Computed values

At the HSE06 level, AgIn2SbTe2 [I-4m2, #119] shows an electronic permittivity of 10.4, a refractive index of 3.23, a birefringence of 0.041, a reflectance below the gap of 0.278 and an electronic polarisability of 36.8 Å³ per formula unit.

At the r2SCAN level, Ca2SeS [R-3m] shows an electronic permittivity of 4.85, an ionic permittivity of 6.16, a refractive index of 2.20, a birefringence of 0.006, a reflectance below the gap of 0.141 and an electronic polarisability of 13.2 Å³ per formula unit.

According to HSE06, Sr2MnTiO5 [Ima2, #46] has an electronic permittivity of 4.31, a refractive index of 2.08, a birefringence of 0.065, a reflectance below the gap of 0.122 and an electronic polarisability of 15.5 Å³ per formula unit.

According to r2SCAN and HSE06, Li4NpO5 [I4/m, #87] has an electronic permittivity of 3.80, an ionic permittivity of 10.9, a refractive index of 1.95, a birefringence of 0.021, a reflectance below the gap of 0.104 and an electronic polarisability of 11.3 Å³ per formula unit.

According to HSE06, Na2S·5H2O [Cmcm, #63] has an electronic permittivity of 2.53, a refractive index of 1.59, a birefringence of 0.105, a reflectance below the gap of 0.052 and an electronic polarisability of 13.6 Å³ per formula unit.

At the HSE06 level, Na4NpO5 [I4/m] shows an electronic permittivity of 3.18, a refractive index of 1.78, a birefringence of 0.058, a reflectance below the gap of 0.079 and an electronic polarisability of 12.9 Å³ per formula unit.

According to r2SCAN, ScSeS [P-1, #2] has an electronic permittivity of 9.53, an ionic permittivity of 9.90, a refractive index of 3.09, a birefringence of 0.723, a reflectance below the gap of 0.261 and an electronic polarisability of 11.4 Å³ per formula unit.

According to HSE06, Sc2P3N7 [P-42_1m, #113] has an electronic permittivity of 5.11, a refractive index of 2.26, a birefringence of 0.056, a reflectance below the gap of 0.150 and an electronic polarisability of 17.2 Å³ per formula unit.

At the HSE06 level, cesium tetrathiomolybdate [Pnma, #62] shows an electronic permittivity of 3.90, a refractive index of 1.98, a birefringence of 0.044, a reflectance below the gap of 0.108 and an electronic polarisability of 26.9 Å³ per formula unit.

At the HSE06 level, cesium hexafluorobismuthate [R-3, #148] shows an electronic permittivity of 2.16, a refractive index of 1.47, a birefringence of 0.014, a reflectance below the gap of 0.036 and an electronic polarisability of 10.0 Å³ per formula unit.

At the HSE06 level, calcium metatantalate [Pnma, #62] shows an electronic permittivity of 4.26, a refractive index of 2.06, a birefringence of 0.157, a reflectance below the gap of 0.121 and an electronic polarisability of 13.9 Å³ per formula unit.

At the r2SCAN and r2SCAN+rVV10 level, BiGaAl2S6 [C2/c, #15] shows an electronic permittivity of 5.44, an ionic permittivity of 7.78, a refractive index of 2.33, a birefringence of 0.372, a reflectance below the gap of 0.160 and an electronic polarisability of 34.7 Å³ per formula unit.

At the r2SCAN level, InAsO3 [R3m] shows an electronic permittivity of 3.54, an ionic permittivity of 3.70, a refractive index of 1.88, a birefringence of 0.052, a reflectance below the gap of 0.093 and an electronic polarisability of 8.52 Å³ per formula unit.

According to r2SCAN and r2SCAN+rVV10, BaTbAgS3 [C2/m, #12] has an electronic permittivity of 6.10, an ionic permittivity of 9.46, a refractive index of 2.47, a birefringence of 0.039, a reflectance below the gap of 0.180 and an electronic polarisability of 22.1 Å³ per formula unit.

According to HSE06, ZnGe(PO4)2 [C2/m, #12] has an electronic permittivity of 2.95, a refractive index of 1.72, a birefringence of 0.036, a reflectance below the gap of 0.070 and an electronic polarisability of 12.1 Å³ per formula unit.

At the HSE06 level, BaLaAgS3 [Cmcm, #63] shows an electronic permittivity of 5.52, a refractive index of 2.35, a birefringence of 0.141, a reflectance below the gap of 0.162 and an electronic polarisability of 22.3 Å³ per formula unit.

According to HSE06, LaCo3O6 [C2/m] has an electronic permittivity of 4.89, a refractive index of 2.21, a birefringence of 0.281, a reflectance below the gap of 0.142 and an electronic polarisability of 15.6 Å³ per formula unit.

According to HSE06, Ba2LaTaO6 [P21/c] has an electronic permittivity of 4.07, a refractive index of 2.02, a birefringence of 0.016, a reflectance below the gap of 0.114 and an electronic polarisability of 19.6 Å³ per formula unit.

According to HSE06, rhombohedral bismuth ferrite [R3c, #161] has an electronic permittivity of 6.31, a refractive index of 2.51, a birefringence of 0.123, a reflectance below the gap of 0.185 and an electronic polarisability of 9.56 Å³ per formula unit. Experimentally, it has a size of the birefringence of 0.34 (at 550 nm, optically negative, 297 K, retardation measured on an oblique cut). Experimentally, BiFeO3 (R3c) has a refractive index of 2.6 (film, at 635 nm, approximate, on quartz, grown at 700 °C, transmission).

At the HSE06 level, lithium tetrafluoroantimonate [P2_13, #198] shows an electronic permittivity of 2.48, a refractive index of 1.57, a birefringence of 0.000, a reflectance below the gap of 0.050 and an electronic polarisability of 6.32 Å³ per formula unit.

According to r2SCAN+U and HSE06, BaTiF5 [C2/c, #15] has an electronic permittivity of 2.07, an ionic permittivity of 5.18, a refractive index of 1.44, a birefringence of 0.016, a reflectance below the gap of 0.032 and an electronic polarisability of 8.16 Å³ per formula unit.

At the HSE06 level, NbSb3(PO4)6 [R3, #146] shows an electronic permittivity of 3.02, a refractive index of 1.74, a birefringence of 0.025, a reflectance below the gap of 0.073 and an electronic polarisability of 45.3 Å³ per formula unit.

At the HSE06 level, Ca2P2Se6 [P2_1/c, #14] shows an electronic permittivity of 5.86, a refractive index of 2.42, a birefringence of 0.050, a reflectance below the gap of 0.173 and an electronic polarisability of 37.4 Å³ per formula unit.

According to r2SCAN, bismuth copper oxysulfide [P4/nmm, #129] has an electronic permittivity of 10.9, an ionic permittivity of 91.2, a refractive index of 3.31, a birefringence of 0.209, a reflectance below the gap of 0.287 and an electronic polarisability of 11.8 Å³ per formula unit.